DFT results

| formula | space group | system | experiment | functional | remark | result |
|---|---|---|---|---|---|---|
| rhombohedral MoSeTe | R3m | +6.75% shear strain between [1-100] and [11-20] | - | GW (G₀W₀@PBE) | - | theoretical bandgap 0.82 eV |
| trigonal LiPdGaF6 | P-31c | +2% biaxial strain in the (0001) plane, other dimensions held | - | GGA-PBEsol | - | theoretical bandgap 0.00 eV |
| triclinic Na2CaZrO4 | P-1 | - | - | GGA-PBEsol | - | heat of formation -2.74 eV/atom |
| MnFeCoPd | Amm2 | - | - | GGA-PBE | - | V/N 13.3 A^3/atom |
| anti-CdCl2-type cesium oxide | - | - | smallest direct gap 2.2 eV (powder, 4.2 K, optical absorption) | HSE06@PBE | - | theoretical smallest direct gap 2.949 eV |
| tetragonal Ba2ZrPbO6 | P4/mmm | - | - | LDA | - | V/N 14.9 A^3/atom |
| trigonal VWSSe3 | P3m1 | on the lattice of TaWSSe3 | - | PBE+D3(BJ) | - | DOS near EF (about ±0.2 eV) 0.194 states/eV per atom; spin polarisation near the Fermi level -39.93 %; largest atomic spin magnetic moment 0.898 Bohr magnetons |
| monoclinic SrLaFe4O7 | C2 | - | - | PBE+U | - | largest atomic spin magnetic moment 3.950 Bohr magnetons |
| orthorhombic Hf2TiNbN4 | Cmmm | - | - | SevenNet-0 (machine-learned potential) | - | heat of formation -1.59 eV/atom |
| orthorhombic CdNiO2 | Pmmm | - | - | LAK | - | magnetization M 0.00 μB per atom |
| trigonal Hf3V2Se8Te2 | P3m1 | - | - | PBE+D3(BJ) | - | V/N 22.8 A^3/atom |
| NbTiSe4 | Pmn21 | - | - | MACE-MPA-0 (machine-learned potential) | without LO-TO splitting | highest phonon wavenumber at q = 0 (without LO–TO splitting) 252 1/cm |
| trigonal Cu4InGa3O8 | P-3m1 | +2.25% shear strain between [11-20] and [0001] | - | GGA-PBEsol | - | elastic strain energy 0.513 meV per atom; shear stress 0.602 GPa |
| tetragonal Ti2PN | P4/mmm | - | - | GGA-PBE | - | a 3.295 Å; unit-cell edge length c 4.677 Å; calculated density 4.601 g cm⁻³; mean NN distance 2.330 Å; min. Ti–1NN distance 2.330 Å; maximum first-shell bond length around titanium 2.339 Å |
| trigonal GaSbBN3 | P3m1 | - | - | PET-OMAD-S (machine-learned potential) | - | stiffness matrix element C11 275.0 GPa; stiffness matrix element C12 178.4 GPa; stiffness matrix element C13 56.89 GPa; stiffness matrix element C33 307.1 GPa; stiffness matrix element C44 -132.6 GPa |
| Fe2PtPd2Ni3 | Pmm2 | - | - | r²SCAN | - | DOS near EF (about ±0.2 eV) 0.593 states/eV per atom; spin polarisation near the Fermi level -57.32 %; largest atomic spin magnetic moment 3.417 Bohr magnetons |
| trigonal ordered In0.75Al0.25P | P3m1 | - | - | SevenNet-l3i5+D3(BJ) (machine-learned potential) | - | VRH shear modulus G 33.46 GPa; Hill-averaged Young's modulus 85.59 GPa; stiffness matrix element C11 110.8 GPa; stiffness matrix element C12 40.41 GPa; stiffness matrix element C13 37.65 GPa; stiffness matrix element C33 128.3 GPa |
| 2H-SiC | P63mc | -0.75% biaxial strain in the (0001) plane | - | GGA-PBE | - | strain along the (0001) plane normal 0.139 % |
| tetragonal In2TlAlSb4 | P-4m2 | - | - | vdW-DF-cx | - | V/N 34.6 A^3/atom |
| orthorhombic Pb2BiTaO6 | Pmm2 | - | - | PBE0@PBE | - | theoretical bandgap 2.99 eV |
| hcp cadmium | - | - | a = 2.96, c = 5.63 Å (hexagonal), density 8.65 g/cm³ (distorted hexagonal) | GGA-PBEsol | - | a 3.012 Å; unit-cell edge length c 5.288 Å; calculated density 8.986 g cm⁻³; mean NN distance 3.012 Å; min. Cd–1NN distance 3.012 Å; maximum first-shell bond length around cadmium 3.165 Å |
| 1T-tin diselenide | P-3m1 | +1% biaxial strain in the (0001) plane | - | PBEsol+D3(BJ) | - | lowest zone-centre optic mode frequency (negative when imaginary) 136.1 1/cm |
| monoclinic MgCdCu2O4 | Pm | Pm order with 62% unlike pairs | - | HSEsol | - | largest atomic spin magnetic moment 0.800 Bohr magnetons |
| HfTiO4 | P21/c | - | - | LDA | - | shortest interatomic distance involving Ti 1.924 Å |